Calculated properties

r²SCAN+DMFT at 600 K with no U on the anions gives hexagonal Ti3GaN2 (space group P6_3/mmc, no. 194) a DMFT optical spectral weight below 0.5 eV relative to band theory of 102 %, a T_vis of a 10 nm metal film from DMFT of 27 %, a flat-surface solar absorptivity calculated by DMFT of 39.1 %, an α_DMFT(λ = 5000 nm) of 24.0 per μm, a DMFT reflectance at 5000 nm of 82 % and a PM-phase bandgap Eg in the DMFT calculation of optical spectra of 0.0 eV. ensemble Monte Carlo (on r²SCAN's valleys corrected by HSE06) predicts that monoclinic Cd2MgTe3 (space group Cc, no. 9) has a percentage fall in electron velocity from its maximum on doubling the field of 32 %, a maximum of the electron velocity–field curve of 1.42 10⁷ cm/s, an average electron velocity over the first 50 nm at 100 kV/cm of 3.19 10⁷ cm/s and a v_drift (electrons, F = 100 kV/cm) of 0.64 10⁷ cm/s. Boltzmann equation in r²SCAN gives orthorhombic YSiH (space group Cmcm, no. 63) (remark: without scattering by electrons; metallic, and in good metals electrons carry most of the heat; the lattice part leaves out scattering by electrons, so may be too high) a lattice thermal conductivity anisotropy ratio κ_max/κ_min at 300 K (BTE, r2SCAN) of 1.98, a r2SCAN phonon thermal conductivity κph in the direction of poorest heat conduction at 300 K of 10.85 W/m-K and a κl,avg (300 K, phonon BTE, r2SCAN) of 16.24 W/m-K. r2SCAN predicts that Sc3S2 (space group R-3m) has a B0 of 88 GPa. r2SCAN predicts that Ca3ScPd4 (space group Pmmm) has an elastic shear modulus of 28 GPa and a Young's modulus of 73 GPa. r²SCAN+rVV10, from the optical spectrum gives orthorhombic Sn6TlCo2La3 (space group Cmmm, no. 65) a conduction-electron plasma energy of 2.95 eV. PET-MAD, anharmonic (SCPH), on a structure that the potential relaxed and DFT didn't predicts that monoclinic Ga2Ag2TeSe3 (space group C2, no. 5) (temperature: 300) has a degree of anharmonicity σ at 300 K from SCPH with a machine-learning interatomic potential, neglecting zero-point vibrations of 0.28. r²SCAN+rVV10, Reuss's bound at 300 K gives rhombohedral InCdAsS (space group R3m, no. 160) a Reuss bulk modulus at 300 K from dispersion-corrected r2SCAN of 59.4 GPa. an optimally tuned hybrid (PBE-based) gives triclinic LiGeTe2 (space group P-1, no. 2) a tuned amount of Fock exchange in the short range of 34.9 % and a ⟨r²⟩ − ⟨r⟩² of the Wannier function used for tuning of 3.15 Å². G₀W₀@r²SCAN predicts that tetragonal Y3C5 (space group P4/mmm, no. 123) has a G0W0 electron lifetime at 2 eV of 4.3 fs, a G0W0 electron inelastic mean free path at 2 eV of 1.8 nm, a G0W0 electron inelastic mean free path at 5 eV of 0.6 nm, a G0W0 hole lifetime at 2 eV of 4.1 fs and a hot-hole inelastic mean free path λh at 2 eV from one-shot GW of 1.1 nm. HSEsol predicts that orthorhombic CuLaBaTe3 (space group Pnma, no. 62) has a volume of 32.6 Å^3/atom. In experiments on CuLaBaTe3 (Pnma), the volume is 32.60 Å³/atom (diffraction). r2SCAN gives rhombohedral ZrTmN2 (space group R-3m, no. 166) an elastic shear modulus of 167 GPa and a Young's modulus of 403 GPa.